Calculated properties

- GeMoO4 (P-1, triclinic), (110) slab: r²SCAN E_surf 0.97 J m-2
- CaCdSe2 (Pmn21, orthorhombic): r²SCAN ΔHf -1.53 eV per atom
- SrBiCl5 (Pca21), no spin: r2SCAN+rVV10 mass density 4.48 g cm⁻³, E_coh per atom 3.51 eV per atom
- alpha-LiAlH4 (P21/c): r2SCAN, harmonic lowest zone-center optical phonon frequency from r2SCAN (imaginary modes shown as negative) 105 1/cm, ω_max(Γ) (r2SCAN, no LO-TO splitting) 1920 1/cm, lowest wavenumber of the cell-doubling phonons calculated with r2SCAN (negative if imaginary) 43 1/cm, r2SCAN imaginary soft-mode frequency (most negative value, 0 if none) 0 1/cm, ω_max (r2SCAN) 1927 1/cm, avg. phonon freq. (DFT, r2SCAN) 775 1/cm [lab value: highest zone-centre phonon = 1837 cm⁻¹ (Raman)]
- Au4S (P21/c, monoclinic): r2SCAN+rVV10 mass density 14.80 g cm⁻³, E_compound − E_competing phases 41 meV/atom, E_coh per atom 3.66 eV per atom, electronic density of states at the Fermi level N(EF) 0.26 per eV per atom
- AlNSn (Pmn21, orthorhombic): r2SCAN+rVV10 average volume per atom 15.8 Å^3/atom
- cesium acetylide (P-62m, hexagonal): diffusion Monte Carlo on cohesion (with LDA's fixed nodes) DMC cohesive energy 4.05 eV per atom
- Hf2N4Ti (Pnma, orthorhombic): r²SCAN mass density 9.91 g cm⁻³, E_compound − E_competing phases 54 meV/atom, E_coh per atom 6.99 eV per atom
- Cu6Sn (P-3): r²SCAN net spin moment 0.00 μB per atom
- FeSi3P5 (P1): r2SCAN+rVV10 mass density 3.46 g cm⁻³, E_compound − E_competing phases 52 meV/atom, E_coh per atom 4.35 eV per atom
- La2CoSb3 (Ibca): r2SCAN+rVV10 average volume per atom 28.0 Å^3/atom
- MgSc2O4 (P4122): r2SCAN+U calculated minimum vertical gap between the valence and conduction bands 4.58 eV
- FeGa2MnO12Rh4 (P-6m2, hexagonal): HSE06 calculated E_gap 1.25 eV
- CoCr5Ga3 (I4mm, tetragonal): r²SCAN mass density 7.36 g cm⁻³, E_coh per atom 3.48 eV per atom, electronic density of states at the Fermi level N(EF) 0.352 per eV per atom
- LiO2 (Pbca): r²SCAN (remark: the magnetic order is undecided) net spin moment 0.00 μB per atom
- MnO9Sr3Tc2 (C2/c, monoclinic): r2SCAN+U mass density 5.98 g cm⁻³, E_compound − E_competing phases 9 meV/atom, electronic density of states at the Fermi level N(EF) 0.36 per eV per atom
- MnZrGeN3 (P4/nmm): r²SCAN mass density 6.07 g cm⁻³, E_compound − E_competing phases 388 meV/atom, E_coh per atom 5.09 eV per atom, electronic density of states at the Fermi level N(EF) 0.13 per eV per atom
- FLuO3Zr (P21, monoclinic): r²SCAN shear modulus μ 79 GPa, modulus of elasticity in tension 204 GPa
- Fe4HfSi2 (Pnnm, orthorhombic), double counting: fixed, bands: r2scan, kelvin: 600: r2SCAN+DMFT at 600 K with a fixed double counting magnetic-ion contribution to the states at the poorer edge of the DMFT gap (0 if there is no gap or a wide band sets it) 0.00 %
- BaCuScTe3 (Cmcm, orthorhombic): r2SCAN+rVV10 mass density 6.00 g cm⁻³, E_compound − E_competing phases -28 meV/atom, E_coh per atom 4.38 eV per atom
- Ga3S4 (P-1, triclinic): r2SCAN+rVV10 mass density 3.69 g cm⁻³, E_compound − E_competing phases 39 meV/atom, E_coh per atom 3.82 eV per atom
- CdCsNdTe3 (Cmcm, orthorhombic): r2SCAN+rVV10 average volume per atom 38.3 Å^3/atom [lab value: volume = 38.20 Å³/atom (293 K, diffraction)]
- AgCrO4 (P4/n): r2SCAN+U calculated E_gap 0.48 eV
- S5WZr (P4/n, tetragonal): r2SCAN+rVV10 mass density 4.27 g cm⁻³, E_compound − E_competing phases 381 meV/atom, E_coh per atom 5.09 eV per atom